{"formula": "Y3Ir2Au", "sg": "P4/mmm", "xc": "PBEsol", "compression modulus [GPa]": 121}
{"formula": "HgZnSn2Sb4", "sg": "I-4", "case": "+1.5% shear deformation between [110] and [001]", "xc": "PET-OMat-S (machine-learned potential)", "lowest optical-branch frequency at the BZ center (negative for an imaginary mode) [cm⁻¹]": 30.88}
{"formula": "B2 PdCu", "case": "under biaxial strain of -1% in the (111) plane", "xc": "MEAM (force field)", "volume per atom [Å3/atom]": 12.6, "lab value": "unstrained PdCu (Pm-3m): volume = 13.34 Å³/atom (diffraction)"}
{"formula": "Ba4SeSH4", "sg": "Cmmm", "xc": "PBEsol", "remark": "doubtful", "harmonic average of the effective mass of holes over crystal directions [m_e]": 1.431}